{"formula": "Li7N2I", "sg": "Fd-3m", "xc": "r2SCAN meta-GGA", "computed band gap [eV]": 2.54}
{"formula": "Be5Cl6F4", "sg": "I-4", "xc": "HSE06 hybrid DFT", "computed band gap [eV]": 7.77}
{"formula": "SrSbI", "sg": "P4/nmm", "xc": "HSE06 hybrid DFT", "computed band gap [eV]": 0.00}
{"formula": "RbMnCl4", "sg": "P21/c", "xc": "r²SCAN+U+rVV10", "computed band gap [eV]": 1.25}
{"formula": "TlCu7Se4", "sg": "Cm", "xc": "HSE06 hybrid DFT", "computed band gap [eV]": 0.76}
{"formula": "CsCdGaS3", "sg": "P2221", "xc": "r2SCAN meta-GGA", "computed band gap [eV]": 2.42}
{"formula": "Rb2TaBr4F2", "sg": "C2/m", "xc": "HSE06 hybrid DFT", "computed band gap [eV]": 2.55}
{"formula": "NaBiHf2O6", "sg": "Pmc21", "xc": "r2SCAN meta-GGA", "computed band gap [eV]": 4.15}
{"formula": "Rb3NbO2(O2)2", "sg": "P1", "xc": "r2SCAN meta-GGA", "computed band gap [eV]": 3.52}
{"formula": "orthorhombic NaClO4", "sg": "Cmcm", "xc": "HSE06 hybrid DFT", "computed band gap [eV]": 7.89}
{"formula": "NaLi2VO4", "sg": "I-42m", "xc": "HSE06 hybrid DFT", "computed band gap [eV]": 5.43}
{"formula": "CsIn5S8", "sg": "C2/m", "xc": "HSE06 hybrid DFT", "computed band gap [eV]": 2.31}
{"formula": "NbBr5", "sg": "P63/mmc", "xc": "HSE06+D3", "computed band gap [eV]": 2.87, "expt.": "NbBr5 (phase not stated): band gap 2.0 eV"}
{"formula": "Zn2Be5Se2I10", "sg": "P1", "xc": "r2SCAN meta-GGA", "computed band gap [eV]": 3.40}
{"formula": "LaLuO2F2", "sg": "C2/c", "xc": "HSE06 hybrid DFT", "computed band gap [eV]": 6.26}
{"formula": "tetragonal ZrOS", "sg": "P4/nmm", "xc": "DFT (PBE)", "computed band gap [eV]": 0.79}
{"formula": "TlIn5Se8", "sg": "C2/m", "xc": "HSE06 hybrid DFT", "computed band gap [eV]": 1.79}
{"formula": "NaYSi2O4(OH)4", "sg": "C2", "xc": "r²SCAN+rVV10", "computed band gap [eV]": 6.07}
{"formula": "CoO2H", "sg": "Pa-3", "xc": "r²SCAN+rVV10", "computed band gap [eV]": 0.95}
{"formula": "ErCo2B2", "sg": "C2/c", "xc": "DFT (PBE)", "remark": "4f levels left out", "computed band gap [eV]": 0.00}
{"formula": "Cs2KYBr6", "sg": "P21/c", "xc": "HSE06 hybrid DFT", "computed band gap [eV]": 5.75}
{"formula": "PbV3O6(PO4)", "sg": "Pna21", "xc": "HSE06 hybrid DFT", "computed band gap [eV]": 2.62}
{"formula": "MgAuBr", "sg": "P-3m1", "xc": "r²SCAN+rVV10", "computed band gap [eV]": 0.78}
{"formula": "CuFeS2", "sg": "Cm", "xc": "HSE06 hybrid DFT", "computed band gap [eV]": 1.09, "expt.": "CuFeS2 (I-42d): band gap 0.53 eV"}
{"formula": "chalcopyrite AgAlS2", "xc": "HSEsol", "computed band gap [eV]": 3.08, "expt.": "band gap 3.13 eV (single crystal, room-temperature gap)"}
{"formula": "BeSi2B2", "sg": "P-4m2", "xc": "HSE06 hybrid DFT", "computed band gap [eV]": 0.00}
{"formula": "LiLuPtAl", "sg": "F-43m", "xc": "r2SCAN meta-GGA", "computed band gap [eV]": 0.00}
{"formula": "Ruddlesden–Popper Sr3V2O7", "sg": "I4/mmm", "xc": "r²SCAN+U+rVV10", "computed band gap [eV]": 0.45}
{"formula": "CsHgCl3", "sg": "P4/mbm", "xc": "HSE06 hybrid DFT", "computed band gap [eV]": 2.08}
{"formula": "BaNi2Ge2", "sg": "Cmcm", "xc": "r²SCAN+rVV10", "computed band gap [eV]": 0.00}
{"formula": "SrTa2O6", "sg": "C2/c", "case": "no spin", "xc": "DFT (PBE)", "computed band gap [eV]": 3.17, "expt.": "SrTa2O6 (Pnma): band gap 4.4 eV (powder, diffuse-reflection absorption spectroscopy)"}
{"formula": "Tl2Cd3Se4", "sg": "P-3m1", "xc": "HSE06 hybrid DFT", "computed band gap [eV]": 1.08}